First-principles data

MoReS3Te (P3m1, trigonal) by DFT-PBE (remark: doubtful: it includes the strain energy of another functional's geometry) → enthalpy of formation -0.39 eV per atom
InAlNSb (R3m) by DFT (LDA) (remark: doubtful) → average v_F 4.546 10⁵ m/s
KClF2 (R-3m, rhombohedral) by PBE0@PBE → calculated smallest direct gap 6.279 eV
Ba2LaCu2TlO7 (Pmm2) by DFT-r2SCAN (remark: doubtful) → density of electronic states g(E) within roughly 0.4 eV on either side of the Fermi level 0.132 states/eV per atom
Ta2N2PCl (Pc, monoclinic), ε_biax = +2% in the (010) plane, all other strains zero by DFT-PBE → calculated E_g 0.00 eV
fcc hafnium metal by DFT-PBE → atomic volume 22.5 Å3/atom [experiment: Hf (P63/mmc): volume = 22.38 Å³/atom (diffraction)]
Ta3NbC4 (C2/c) by MACE-MPA-0 (machine-learned potential) → enthalpy of formation -0.62 eV per atom
LiPdCd2 (Fm-3m), at 5 GPa by DFT-r2SCAN → density of electronic states g(E) within roughly 0.2 eV on either side of the Fermi level 0.298 states/eV per atom, average v_F 11.61 10⁵ m/s, G_H 28.46 GPa, polycrystalline Young's modulus (Hill) 78.40 GPa, C11 116.8 GPa, C12 101.0 GPa
rhenium boride (Re3B) (Cmcm, orthorhombic), under 20 GPa pressure by DFT-PBEsol → density of electronic states g(E) within roughly 0.2 eV on either side of the Fermi level 0.521 states/eV per atom
ordered Si0.5Ge2.5N4 (Pm, monoclinic), uniaxially strained by -1.5% along [010] by DFT-PBEsol (remark: doubtful) → direction-averaged hole mass m_h (harmonic mean) 3.095 m_e, strain energy 3.478 meV atom⁻¹
WMo3Se5Te3 (P3m1, trigonal) by GLLB-SC → calculated smallest direct gap 0.758 eV
ordered Hf0.5Zr0.5O2 (P-4m2, tetragonal) by DFT-PBE → calculated E_g 4.25 eV
bismuth indium selenide (BiInSe3), sheet, uniaxial strain of +3.6% in the sheet plane, transverse to the shortest primitive vector, no Poisson relaxation by HSE06@PBE → electron affinity 4.94 eV
intermetallic Ru9Rh (P-6m2, hexagonal), biaxial ε_∥ = +2.4%, (0001) plane by DFT-r2SCAN → unit-cell edge length a 2.772 Å, c lattice constant 21.10 Å, ρ_calc 11.98 g/cm^3, mean nearest-neighbor separation 2.637 Å, shortest Ru–X distance (X in the first shell) 2.618 Å, maximum distance from Ru to its first-shell neighbors 2.772 Å
NP-LaPtSn by DFT-PBE → density of electronic states g(E) within roughly 0.4 eV on either side of the Fermi level 0.617 states/eV per atom
Cr5FeSe3Te3 (P3m1, trigonal), biaxial ε_∥ = -0.5%, (0001) plane by DFT-PBE → density of electronic states g(E) within roughly 0.4 eV on either side of the Fermi level 0.699 states/eV per atom, DOS spin polarization near E_F 21.07 %, maximum local spin moment 3.621 μB
tantalum(III) nitride (P63/mmc, hexagonal) by DFT-PBEsol → bulk modulus 357 GPa [experiment: TaN (phase not stated): bulk modulus = 288 GPa]
intermetallic Nb3Ru2Al7 (Fmmm, orthorhombic), biaxial ε_∥ = -1.5%, (100) plane by DFT-r2SCAN → unit-cell edge length a 5.528 Å, b lattice parameter 8.070 Å, c lattice constant 16.29 Å, ρ_calc 6.122 g/cm^3, mean nearest-neighbor separation 2.689 Å, shortest Al–X distance (X in the first shell) 2.694 Å
ordered W0.5Mo0.5O3, sheet, +2% in-plane uniaxial strain perpendicular to the shortest lattice vector by DFT-PBE → resulting in-plane strain in the transverse direction -0.369 %
neodymium palladium oxide (Nd2PdO4) (I4/mmm, tetragonal) by DFT-HSE06 → total magnetic moment per atom 0.86 μB per atom
6H-carborundum (P63mc, hexagonal) by DFT-PBE (remark: doubtful: it includes the strain energy of another functional's geometry) → enthalpy of formation -0.27 eV per atom [experiment: formation enthalpy = -65.2 kJ/mol (6H, 298 K)]
ordered Al0.5Ga0.5P (Pmm2, orthorhombic) by DFT-PBE → energy relative to the P-4m2 ordering with 22% unlike pairs 0.625 meV atom⁻¹
Ga2AlN2P (P3m1, trigonal), biaxial ε_∥ = -1.5%, (0001) plane by PET-MAD-S 1.6 (machine-learned potential) → strain energy 4.875 meV atom⁻¹, mean in-plane stress σ_∥ (positive = tensile) -3.933 GPa
ordered GaP0.75Sb0.25 (Amm2, orthorhombic) by DFT-PBE → calculated E_g 0.00 eV